Crystal & Space group & System & Method & Remark & Result & experiment \\
\hline
Al$_2$Ga$_3$P$_4$As & R3m, rhombohedral & - & HSE & - & calculated minimum direct band gap 2.223 eV & - \\
CsCl-type RhSc & - & neutral Va$_\text{Rh}$ defect, 32-atom cell & r2SCAN+D3(BJ)-ATM & doubtful & total magnetic moment per cell 1.086 μ_B & - \\
hexagonal HfB$_2$ & - & - & WC & - & DOS near E$_F$ (about ±0.4 eV) 0.090 states/eV per atom & - \\
InGa2Al3P6 & Cm & - & mBJ & doubtful & electron effective mass m* 0.42 m₀ & - \\
4H-PbI$_2$ & - & In$_\text{Pb}$ defect, 1 in 8 & PBE+D3 & doubtful: the moment doesn't fit the electron count, so bands are partly filled on this k-mesh & total magnetic moment per cell 0.778 μ_B; highest spin moment of any atom 0.254 μ_B & - \\
Ge & - & - & GGA-PBE & - & DOS near E$_F$ (about ±0.2 eV) 0.009 states/eV per atom & - \\
zinc-blende ZnS & F-43m & - & PET-OMat-S (machine-learned potential) & - & volume per atom 20.2 Å³/atom & volume = 20.51 Å³/atom (diffraction) \\
Zn$_5$Mg$_3$O$_8$ & Cm, monoclinic & Ag$_\text{Zn}$ defect (site 4 of 4), 1 in 10 & r²SCAN & - & calculated largest spacing between adjacent energy levels near the Fermi level 1.363 eV; calculated energy gap between occupied and unoccupied states 0.000 eV & - \\
Bi$_2$O$_2$Se & I4/mmm, tetragonal & (101)-oriented surface, 11.2 Å film & HSE06@PBE & - & E$_{vac}$ − E$_{CBM}$ 3.09 eV & - \\
HfTiS4 & Cmmm & V substituting for Hf, 1 in 4 & r²SCAN & doubtful & total magnetic moment per cell 0.198 μ_B; highest spin moment of any atom 0.161 μ_B & - \\
AlCuMn$_2$ & Pmmm, orthorhombic & (110)-oriented surface, 4.3 Å film & GGA-PBEsol & - & average nearest-neighbour interatomic distance 2.512 angstrom; slab thickness d between the centres of the outermost atoms 2.933 angstrom; min. internuclear distance 2.477 angstrom & - \\
Na2PdC2 & P-3m1 & neutral C vacancy, 30-atom cell, from the pure elements & r²SCAN & doubtful & defect formation enthalpy ΔH$_f$ 3.59 eV & - \\
Zn$_2$TeSe & P$\bar{4}$m2, tetragonal & S$_\text{Te}$ defect, 1 in 8 & GGA-PBE & - & a-axis lattice constant 4.184 angstrom; unit-cell parameter c 5.903 angstrom; ⟨d$_{NN}$⟩ (dopant site, 4-fold coordination) 2.400 angstrom; lattice volume change on a per-atom basis -2.373 % & - \\
Sb$_4$S$_3$Se$_3$ & Pmc2$_1$, orthorhombic & nanosheet, 2 layers & PBE+D3(BJ) & - & average nearest-neighbour interatomic distance 2.610 angstrom; distance between the outermost atomic planes 10.77 angstrom; average layer spacing d$_{avg}$ 5.709 angstrom & - \\
AlGa$_3$In$_2$Sb$_6$ & P3m1, trigonal & neutral Al$_\text{In}$ defect (site 1 of 2), 36-atom cell, from the pure elements & GGA-PBEsol & doubtful: it includes the strain energy of another functional's geometry & defect formation enthalpy ΔH$_f$ -0.30 eV & - \\
SrHBr & P4/nmm, tetragonal & (100)-oriented surface, 6.3 Å film & PBE+D3 & doubtful: it includes the strain energy of another functional's geometry & surface energy 0.65 J m-2 & - \\